DFT results

K3BiTe4 (I-43m) | PET-OMat-S (machine-learned potential) (remark: without LO-TO splitting) | maximum zone-center phonon frequency (no LO-TO splitting): 138 cm^-1
HfZn7 (Fm-3m) | OFR2 | N(E) within ~0.2 eV of EF: 0.576 states/eV per atom
Hf6NiGe2 (P-62m), +1% uniaxial strain along [0001] | DFT-LDA | computed band gap Eg: 0.00 eV
indium metal (In) (Cmcm) | BEEF-vdW (remark: doubtful) | avg. Fermi velocity vF: 13.39 10⁵ m/s
BaSe3 (Aea2) | PBEsol+D3(BJ) | cell volume per atom: 28.7 Å³ per atom [observed: BaSe3 (P-421m): volume = 28.15 Å³/atom (diffraction)]
Lu4O (Pm-3m) | GGA-PBEsol | direction-averaged Drude plasma frequency: 3.958 eV | (ρλ)_avg over directions: 10.64 10⁻¹⁶ Ω m²
BaZnAl3 (I-4m2) | r²SCAN-L | cell volume per atom: 22.9 Å³ per atom
RbScPH (P63mc) | DFT-LDA (remark: doubtful: it includes the strain energy of another functional's geometry) | ΔEf: -0.65 eV/atom
Sn4Te3Se (C2) | r²SCAN | N(E) within ~0.2 eV of EF: 0.234 states/eV per atom
Pb5STe4 (R3m) | rVV10 (remark: doubtful: it relaxed to a cell whose proportions differ from the given one's by over 8%) | cell volume per atom: 43.4 Å³ per atom
AgCuTlInTe4 (I-4) | B3LYP | computed minimum vertical band gap: 0.301 eV
CaBiPO6 (P312) | r²SCAN | cell volume per atom: 12.4 Å³ per atom